Calculated properties

We ran PW91 on a 2D slab of MoS$_{4}$Ta and found that its DOS within ~0.2 eV of E$_{F}$ is 0.446 states/eV per atom.
When trigonal AlGa$_{3}$P$_{3}$Sb [P3m1] ((10$\bar{1}$0) in-plane biaxial strain of -3%) is calculated with PET-OMAD-S+D3(BJ) (machine-learned potential), the average volume per atom is 20.7 Å3/atom.
We ran HSE06@PBE on a sheet of HfZrS4 and found that its calculated band gap is 2.18 eV.
When tetragonal AsNa$_{3}$Se$_{4}$ [P$\bar{4}$2$_{1}$c] ((001) in-plane biaxial strain of +2.25%) is calculated with HSE06@PBE, the calculated E$_{g}$ (direct) is 1.323 eV.
We ran PBE on tetragonal EuGaNi$_{2}$Si [I4mm] and found that its maximum local spin moment is 6.443 μB.
We ran HSE06@PBE on CuPt-ordered InAlP2 [R3m] and found that its calculated E$_{g}$ (direct) is 2.169 eV. In the lab, Al0.5In0.5P (alloy, F-43m) shows a smallest direct gap of 2.69 eV (film, 5 K).
When trigonal Fe$_{2}$GaInO$_{6}$ [P$\bar{3}$m1] ((10$\bar{1}$0) in-plane biaxial strain of +1.5%) is calculated with PBE, the cell length c is 12.38 Å, the crystallographic density D$_{x}$ is 5.628 g cm⁻³, the average nearest-neighbor distance is 2.008 Å, the shortest Ga–neighbor distance in the first coordination shell is 2.075 Å, the distance from Ga to its farthest first-shell neighbor is 2.146 Å and the strain component in the direction normal to (10$\bar{1}$0) is -1.627 %.
When orthorhombic CuGa$_{4}$Ru [Pmmm] is calculated with LDA, the calculated band gap is 0.00 eV.